As measured, MgTe (P63mc) at ambient pressure has a volume of 32.42 Å³/atom (diffraction). When MgTe (R3m) (P = 2 GPa) is calculated with r2SCAN meta-GGA, the volume is 32.1 Å3/atom.